Simulation summary

formula; space group; system; measured; functional; remark; result
Ti3Fe3B; Fd-3m; -; -; PBE; -; largest local magnetic moment (spin contribution) 1.930 μB
HfSiC2; R3m; sheared by +3.38% between the [11-20] and [1-100] axes; -; PET-OMat-S (machine-learned potential); -; "ΔE vs. the undeformed cell 4.264 meV/atom; σ_shear 3.094 GPa"
Ba2CaOsO6; Fm-3m; +2.25% biaxial strain in the (111) plane; -; PBEsol; doubtful; "minimum first-shell distance around Os 1.933 Å; maximum first-shell Os–neighbour separation r_max 1.933 Å"
Ga2Al2GeO8; C2/m; -; -; r2SCAN; -; mean atomic volume 10 Å³/atom
ordered InSb0.5As0.5; P-4m2; -; -; PET-OMat-S (machine-learned potential); -; mean atomic volume 33 Å³/atom
rock-salt indium mononitride; Fm-3m; constrained to the ScN lattice; unstrained InN (phase not stated): band gap 0.7 eV (typical value); revPBE; -; calculated band gap Eg 0.9 eV
NiFe; P4/nmm; optimized starting from the Cmma phase; NiFe (P4/mmm): volume 11.49 Å³/atom (diffraction); PET-OMat-S (machine-learned potential); -; mean atomic volume 11 Å³/atom
2H-aluminum monophosphide; -; -; -; PBEsol; -; energy relative to zinc blende 3.31 meV/atom
ordered Na0.5Li0.5Ta0.5Nb0.5O3; R3; (0001) plane strained biaxially by +1.2%; -; HSE06@PBE; -; calculated min. direct gap 5.052 eV
WO3 (tungstic oxide); P4/nmm; -; -; PBE; -; "second-order elastic constant C33 149.6 GPa; second-order elastic constant C44 57.03 GPa"
Li2La2Ti3O10; I4/mmm; at 8 GPa; -; PBEsol; -; CBM effective mass 0.57 m_e
ordered Hf0.5Ti0.5O2; Pmc21; (100) plane strained biaxially by -1.5%; -; PBEsol; -; mean atomic volume 18 Å³/atom
Sc2Mn3Si; P63/mmc; -; -; PBE; -; "unit-cell edge length a 4.918 Å; c 8.092 Å"
TiCr3Al2C2; P3m1; -; -; PBEsol; -; "unit-cell edge length a 2.865 Å; c 12.82 Å; density ρ 5.135 g/cm3; mean nearest-neighbor separation 2.136 Å; minimum first-shell distance around Al 2.635 Å; maximum first-shell Al–neighbour separation r_max 2.865 Å"
InSc2BN4; Cm; -; -; MACE-MPA-0 (machine-learned potential); -; mean atomic volume 13 Å³/atom
CuAlSe2 (copper aluminum selenide); Amm2; -; -; WC; doubtful: it includes the strain energy of another functional's geometry; E_f -0.4 eV/atom